Computed values

When TiFe3Co2 [Cmmm] is calculated with PET-OMat-S (machine-learned potential), the average volume per atom is 12.0 A^3/atom.

When the molybdenum tin selenide MoSn2Se6 [R-3] is calculated with rev-vdW-DF2, the average volume per atom is 24.4 A^3/atom.

We ran PET-OMat-S (machine-learned potential) on intermetallic Mn3Ni5 [Im-3m] and found that its average volume per atom is 11.8 A^3/atom.

When Al2NP [P3m1] ((0001) biaxial strain, ε = +1%) is calculated with DFT (PBEsol), the average volume per atom is 15.1 A^3/atom.

We ran PET-OMAD-S (machine-learned potential) on Ge3N4 [P31c] (-2.4% biaxial strain in the (0001) plane) and found that its average volume per atom is 12.1 A^3/atom.

When the hafnium titanium nitride HfTi7N8 [P2/m] is calculated with GFN1-xTB (tight binding), the average volume per atom is 9.2 A^3/atom.

We ran Stillinger-Weber (force field) on Cd4SSe2Te [P3m1] ((0001) biaxial strain, ε = +1%) and found that its average volume per atom is 28.8 A^3/atom.

We ran AM05 on the zirconium titanium hydride ZrTiH2 [Pmmm] (+1% strain applied along the [010] axis) and found that its average volume per atom is 11.3 A^3/atom.

When the barium calcium tungsten oxide BaCaW2O8 [I-4] is calculated with DFT (PBEsol), the average volume per atom is 14.7 A^3/atom.

We ran CHGNet 0.3.0 (machine-learned potential) on intermetallic FePdCo2 [I4/mmm] ((001) biaxial strain, ε = +1.2%) and found that its average volume per atom is 12.4 A^3/atom.

When FeGeO3 [C2/c] is calculated with PET-OMat-S (machine-learned potential) (remark: doubtful: it relaxed to a cell whose proportions differ from the given one's by over 8%), the average volume per atom is 11.9 A^3/atom. When it is measured, the volume is 11.36 Å³/atom (diffraction).

When Cr2OSeI2 [Pmm2] is calculated with r2SCAN+rVV10, the average volume per atom is 24.4 A^3/atom.

When Ba2SrPbHf4O12 [I4/mmm] is calculated with PET-OMat-S (machine-learned potential), the average volume per atom is 14.5 A^3/atom.

We ran DFT (PBEsol) on the lanthanum bismuth aluminum oxide LaBiAl2O6 [P-3m1] and found that its average volume per atom is 13.1 A^3/atom.

When MoSeS [P-3m1] ((0001) biaxial strain, ε = +0.8%) is calculated with rev-vdW-DF2, the average volume per atom is 19.4 A^3/atom.

When KInP2S7 [C2] (-1.5% biaxial strain in the (010) plane) is calculated with r2SCAN meta-GGA, the average volume per atom is 25.0 A^3/atom. In experiments on unstrained KInP2S7 (C2), the volume is 24.74 Å³/atom (diffraction).

When Al2In4As3Sb3 [P3m1] (+1.6% strain applied along the [11-20] axis) is calculated with DFT (PBEsol), the average volume per atom is 29.8 A^3/atom.

We ran DFT (PBEsol) on RuCoNi [Cm] (-1.2% biaxial strain in the (100) plane) and found that its average volume per atom is 11.3 A^3/atom.

We ran PBE+D3 on Si3Ge8C [Pm] and found that its average volume per atom is 20.6 A^3/atom.

When the lutetium bismuth aluminum oxide LuBiAl2O6 [Fm-3m] is calculated with MACE-MPA-0 (machine-learned potential), the average volume per atom is 10.5 A^3/atom.

We ran CHGNet 0.3.0 (machine-learned potential) on the cobalt tantalum oxide CoTa2O6 [C2/m] ((001) biaxial strain, ε = -0.8%) and found that its average volume per atom is 12.5 A^3/atom. Measurements on unstrained CoTa2O6 (P42/mnm) find a volume of 11.43 Å³/atom (diffraction).

We ran DFT (PBE) on the hafnium zirconium oxide HfZrO4 [P-4m2] ((001) biaxial strain, ε = +0.75%) and found that its average volume per atom is 11.4 A^3/atom.

When the tungsten molybdenum carbide WMo2C3 [P-6m2] (at 6 GPa) is calculated with r2SCAN meta-GGA, the average volume per atom is 10.2 A^3/atom.

When the tantalum niobium nitride TaNb3N4 [R-3m] is calculated with PET-OMat-S (machine-learned potential), the average volume per atom is 11.0 A^3/atom.